Calculated properties

1. trigonal RbCs₅Cl₆ (#164), neutral cesium vacancy (V_Cs) (site 1 of 3), 36-atom cell: PBE+D3 theoretical largest eigenvalue gap in the neighborhood of the Fermi level 5.141 eV, theoretical E_LUMO − E_HOMO 0.000 eV
2. monoclinic Zr₃Hf₃N₄O₆ (#8), substitutional vanadium on the hafnium site (site 3 of 3), 16.7% V: HSE03 theoretical largest eigenvalue gap in the neighborhood of the Fermi level 2.429 eV, theoretical E_LUMO − E_HOMO 2.429 eV, net spin magnetisation per cell 1 Bohr magnetons, maximum site-projected spin moment 0.843 Bohr magnetons
3. rhombohedral ordered In₀.₅Al₀.₅P (#160), substitutional tellurium on the phosphorus site (Te_P) (site 5 of 8), 12.5% Te: DFT (PBE) theoretical largest eigenvalue gap in the neighborhood of the Fermi level 0.648 eV, theoretical E_LUMO − E_HOMO 0.000 eV [experiment: In0.5Al0.5P (zincblende random alloy, F-43m): smallest direct gap = 2.6 eV (film, low-temperature optical absorption)]
4. tetragonal NiHfGe (#119), under +2% of biaxial strain in the (001) plane (on the ordered crystal's own axes): HSE06 hybrid DFT theoretical largest eigenvalue gap in the neighborhood of the Fermi level 0.530 eV, theoretical E_LUMO − E_HOMO 0.530 eV
5. monoclinic HgAgAsS₃ (#9), substitutional lithium on the mercury site (Li_Hg), 16.7% Li: r2SCAN meta-GGA theoretical largest eigenvalue gap in the neighborhood of the Fermi level 1.530 eV, theoretical E_LUMO − E_HOMO 0.000 eV [experiment: undoped HgAgAsS3 (Cc): band gap = 1.9 eV (powder)]
6. cubic Ge₃N₄ (#220), substitutional carbon on the nitrogen site (C_N), 1 in 16: AM05 theoretical largest eigenvalue gap in the neighborhood of the Fermi level 0.599 eV, theoretical E_LUMO − E_HOMO 0.599 eV
7. cubic GaSrLi₃Te₄ (#215), substitutional zinc on the gallium site (Zn_Ga), 1 in 4: DFT (PBEsol) theoretical largest eigenvalue gap in the neighborhood of the Fermi level 0.990 eV, theoretical E_LUMO − E_HOMO 0.000 eV
8. trigonal SnSi₅C₆ (#156), neutral interstitial lithium atom (Liᵢ), 48-atom cell: DFT (PBE) (remark: doubtful) theoretical largest eigenvalue gap in the neighborhood of the Fermi level 0.858 eV
9. O3-CrKS₂, substitutional strontium on the potassium site (Sr_K), 1 in 7: LDA+U theoretical largest eigenvalue gap in the neighborhood of the Fermi level 1.288 eV, theoretical E_LUMO − E_HOMO 0.000 eV
10. Hf2SnSiO8 (I-4m2), neutral Sn-on-Hf antisite (8-fold site), 24-atom cell: PBE0@PBE theoretical largest eigenvalue gap in the neighborhood of the Fermi level 4.831 eV, theoretical E_LUMO − E_HOMO 4.831 eV
11. orthorhombic ordered SnS₁.₅Se₀.₅ (#44), neutral sulfur vacancy (V_S) (site 2 of 3), 24-atom cell: HSE06 hybrid DFT theoretical largest eigenvalue gap in the neighborhood of the Fermi level 1.043 eV, theoretical E_LUMO − E_HOMO 1.043 eV
12. vacancy-ordered double perovskite rubidium hexabromostannate (Fm-3m), Rb-site K, site fraction 1/8: DFT (PBEsol) theoretical largest eigenvalue gap in the neighborhood of the Fermi level 1.923 eV, theoretical E_LUMO − E_HOMO 1.114 eV